Calculated properties

BaTaRuAs2 (I-4m2)
functional: mBEEF
formation energy from the elements: -0.7 eV/atom

rhombohedral ordered Ga0.5Al0.5SbS3 (R3m)
functional: DFT (LDA)
volume: 20 Å³ per atom

cubic tin telluride, uniaxially strained by +3% along [110], zero transverse strain
functional: BLYP
ΔE vs. the undeformed cell: 5.930 meV per atom
σ (uniaxial, tension positive): 1.711 GPa

rhombohedral In4NP2As (R3m), at 2 gigapascals
functional: v2-sregTM
near-Fermi-level density of states (DOS, window half-width ≈ 0.2 eV): 0.071 states/eV per atom

SrZn2GaSi (I4mm)
functional: PET-OMat-S (machine-learned potential)
minimum optical phonon frequency ω_min at the Γ point (imaginary modes negative): 74.15 1/cm

rhombohedral In2Al5As4Bi3 (R3m)
functional: DFT-r2SCAN
minimum optical phonon frequency ω_min at the Γ point (imaginary modes negative): 18.22 1/cm

tetragonal ordered K0.5Na0.5LiTe (P4mm)
functional: DFT-HSE06
calculated band gap: 2.8 eV

NbRhSn (F-43m)
functional: DFT-r2SCAN
a-axis length: 6.168 angstrom
density: 8.902 g/cm³
average nearest-neighbor distance ⟨d_NN⟩: 2.671 angstrom
shortest Rh–neighbor distance in the first coordination shell: 2.671 angstrom
largest Rh–ligand distance in the first coordination shell: 2.671 angstrom
lab value: a = 6.132 Å (diffraction), density 9.06 g/cm³ (AgAsMg type, powder, X-ray density)